First-principles data

At the r2SCAN+D4 level, (SO2)(SOF2) [No. 2] shows a computed band gap of 3.41 eV.

According to r2SCAN+U+rVV10, Y2CoMnO6 [P21/c] has a computed band gap of 1.84 eV.

At the HSE06 level, Sr2CuAlO4 [No. 11] shows a computed band gap of 2.83 eV.

At the r2SCAN level, Sc2Al [No. 139] shows a computed band gap of 0.00 eV.

At the r2SCAN+U level, Rb4Mn3F11 [No. 99] shows a computed band gap of 1.98 eV.

According to HSE06, caesium perchlorate (CsClO4) [No. 141] has a computed band gap of 7.70 eV.

According to r2SCAN+rVV10, LuAcS3 [Pnma] has a computed band gap of 1.01 eV.

At the HSE06 level, manganese(II) carbodiimide (MnCN2) [No. 43] shows a computed band gap of 3.92 eV. As measured, MnCN2 (R-3m) has a band gap of 3.4 eV (powder, 295 K, N K-edge X-ray emission and absorption).

At the HSE06 level, rubidium germanium triiodide (RbGeI3) [No. 33] shows a computed band gap of 1.96 eV.

According to r2SCAN+rVV10, Ba3TeF4 [P4/mmm] has a computed band gap of 2.75 eV.

According to r2SCAN, Y3FeCrN5 [No. 44] has a computed band gap of 0.00 eV.

According to r2SCAN+rVV10, rubidium hexabromoplatinate(IV) (Rb2PtBr6) [No. 164] has a computed band gap of 1.49 eV.